According to PBE, VMgLiO4 in Cmcm has a mean atomic volume of 11.1 A^3/atom. Measurements on it find a volume of 10.80 Å³/atom (293 K, diffraction).
According to r2SCAN, Ni2CaSrO6 in P3m1 has a ΔH_f of -1.90 eV/atom.